Si3CGe2 (#119); TPSS; density of states within about 0.4 eV of the Fermi energy 0.064 states/eV per atom
Hf2CSi (#26); r²SCAN; density of states within about 0.4 eV of the Fermi energy 0.244 states/eV per atom
CoWP (#62); WC; density of states within about 0.4 eV of the Fermi energy 0.635 states/eV per atom
ordered Mo1.5W0.5Pt3Au3 (#107); GGA-PBEsol; density of states within about 0.4 eV of the Fermi energy 1.210 states/eV per atom; spin polarization near the Fermi level 7.49 %; maximum site-projected spin moment 1.964 μ_B
B1 InN; r²SCAN; density of states within about 0.4 eV of the Fermi energy 0.013 states/eV per atom
SnO, In_Sn center in a sheet, x_In = 5.56%; GGA-PBEsol (remark: doubtful: the average over energy may be far from the value at the Fermi level itself, and can even change the other way); density of states within about 0.4 eV of the Fermi energy 0.088 states/eV per atom
ZrReSi (#157), Hf_Zr center, 1 in every 9 substituted; r²SCAN; density of states within about 0.4 eV of the Fermi energy 0.246 states/eV per atom
VMoC (Cm), under +1% of biaxial strain in the (11-20) plane; GGA-PBE; density of states within about 0.4 eV of the Fermi energy 0.518 states/eV per atom
Ti2AlC MAX phase (P63/mmc); rSCAN; density of states within about 0.4 eV of the Fermi energy 0.352 states/eV per atom
TiMoAl4 (#38), W_Ti center, -1% biaxial strain in the (010) plane (indexed on the ordered cell), 25% W doping; GGA-PBE; density of states within about 0.4 eV of the Fermi energy 0.615 states/eV per atom
TaMoS2Se2 (#156), I_S center (next to 3 Ta), 1 in every 8 substituted; r²SCAN+rVV10; density of states within about 0.4 eV of the Fermi energy 0.232 states/eV per atom
CoH (Fm-3m); GGA-PBEsol; density of states within about 0.4 eV of the Fermi energy 0.677 states/eV per atom; spin polarization near the Fermi level -55.74 %; maximum site-projected spin moment 1.201 μ_B [experiment: ordered moment 1.3 μB (powder, for Co)]
Mn3CuAs2 (#99), P_As center (next to 4 Cu and 5 Mn), x_P = 25%; r²SCAN; density of states within about 0.4 eV of the Fermi energy 0.415 states/eV per atom; spin polarization near the Fermi level 13.29 %; net μ_spin per cell 16.04 μ_B; maximum site-projected spin moment 3.747 μ_B
TiNiSi2 (P4/mmm), Pd substituting for Ni, 1 in 8; LDA; density of states within about 0.4 eV of the Fermi energy 0.526 states/eV per atom
TaW2Mo2C5 (#156), vanadium substitutional on W (site 1 of 2), 1 in every 8 substituted; GGA-PBEsol; density of states within about 0.4 eV of the Fermi energy 0.337 states/eV per atom
MoCrAl (#107), C_i^{×} center, 27-atom supercell; RPBE (remark: doubtful); density of states within about 0.4 eV of the Fermi energy 0.681 states/eV per atom
TaWSSe3 (P3m1), Cl substituting for S, 1 in 4; PBE+D3(BJ); density of states within about 0.4 eV of the Fermi energy 0.273 states/eV per atom
VSn3S8 (P-3m1); LDA; density of states within about 0.4 eV of the Fermi energy 0.422 states/eV per atom; spin polarization near the Fermi level 49.65 %; maximum site-projected spin moment 1.205 μ_B
ordered Al0.5Ga0.5As (#123); GGA-PBE; density of states within about 0.4 eV of the Fermi energy 0.462 states/eV per atom; energy relative to the composition-weighted average of AlAs and GaAs in their Fm-3m forms 5.452 meV atom⁻¹
SnZnSeTe (#160), Ga_Sn center, 1 in every 7 substituted; GGA-PBE; density of states within about 0.4 eV of the Fermi energy 0.249 states/eV per atom
TaTi2Si3C6 (#156); r²SCAN (remark: doubtful); density of states within about 0.4 eV of the Fermi energy 0.167 states/eV per atom
CoNi3Si8 (#123), Fe_Ni center (site 1 of 2), 1 in every 12 substituted; GGA-PBE; density of states within about 0.4 eV of the Fermi energy 0.204 states/eV per atom
B4N3As (Pmm2), Zn substituting for B (next to 3 N), 1 in 16; revTPSS; density of states within about 0.4 eV of the Fermi energy 0.035 states/eV per atom
Ta3WSi2 (#5), As_Si center (next to 2 Si and 8 Ta), x_As = 25%; r²SCAN+SOC (remark: doubtful: the average over energy may be far from the value at the Fermi level itself, and can even change the other way); density of states within about 0.4 eV of the Fermi energy 0.560 states/eV per atom
ZrTi3Cr2N6 (P2/m); LDA; density of states within about 0.4 eV of the Fermi energy 0.458 states/eV per atom; spin polarization near the Fermi level -8.18 %; maximum site-projected spin moment 1.587 μ_B
Ge5C (#156), He_i^{×} center, 24-atom supercell; GGA-PBEsol; density of states within about 0.4 eV of the Fermi energy 0.121 states/eV per atom
Mg2Cu3Zn (#166), V_Zn^{×} center, 24-atom supercell; GGA-PBE (remark: doubtful: the average over energy may be far from the value at the Fermi level itself, and can even change the other way); density of states within about 0.4 eV of the Fermi energy 0.375 states/eV per atom
InAl2N2P (#156); GGA-PBEsol; density of states within about 0.4 eV of the Fermi energy 0.080 states/eV per atom
Ta2Si (#140); GGA-PBEsol; density of states within about 0.4 eV of the Fermi energy 0.592 states/eV per atom
InBNSb (#160); optB88-vdW; density of states within about 0.4 eV of the Fermi energy 0.114 states/eV per atom
Co3NiSi4 (#146), Au_Ni center, 1 in every 4 substituted; GGA-PBE; density of states within about 0.4 eV of the Fermi energy 0.381 states/eV per atom
Ge2Sn3 (C2/m), neutral Sn vacancy (next to 4 Sn), 30-atom cell; LDA; density of states within about 0.4 eV of the Fermi energy 0.262 states/eV per atom